Comparing methods with experiment: highest zone-center phonon (calculated without LO-TO splitting)

CaF2 (Fm-3m). Calculations give 305.9 cm⁻¹ with PET-OMat-S (machine-learned potential), 288 cm⁻¹ with RPBE, 318 cm⁻¹ with DFT-HSE06, 302.2 cm⁻¹ with SevenNet-l3i5 (machine-learned potential), 328 cm⁻¹ with DFT-r2SCAN, 306.9 cm⁻¹ with DFT-PBE, 339.4 cm⁻¹ with DFT (LDA) and 319.5 cm⁻¹ with DFT-PBEsol. In the lab it is 320 cm⁻¹ (fluorite, Raman spectroscopy) and 323 cm⁻¹ (fluorite, single crystal, 300 K, Raman spectroscopy).

α-LiNH2 (I-4). Calculations give 3508 cm⁻¹ with DFT-r2SCAN, 3385 cm⁻¹ with DFT-PBEsol and 3511 cm⁻¹ with r2SCAN+D4. In the lab it is 3324 cm⁻¹ (tetragonal lithium amide, powder, Raman microscopy), 3332 cm⁻¹ (asymmetric N-H stretch) and 3310 cm⁻¹ (powder, FT-IR transmission).

Cs2GeF6 (Fm-3m). Calculations give 604 cm⁻¹ with DFT-HSE06, 598 cm⁻¹ with DFT-r2SCAN, 570.6 cm⁻¹ with DFT-PBEsol, 550.1 cm⁻¹ with DFT-PBE and 585.8 cm⁻¹ with PET-MAD-S 1.6+D3(BJ) (machine-learned potential). Measurements give 614 cm⁻¹ (powder, Raman).

GdB6 (Pm-3m). Calculations give 1351 cm⁻¹ with DFT-HSE06, 1341 cm⁻¹ with DFT-r2SCAN, 1316 cm⁻¹ with PET-OMat-S (machine-learned potential) and 1347 cm⁻¹ with DFT-PBEsol. In the lab it is 1279 cm⁻¹ (A1g mode, Raman).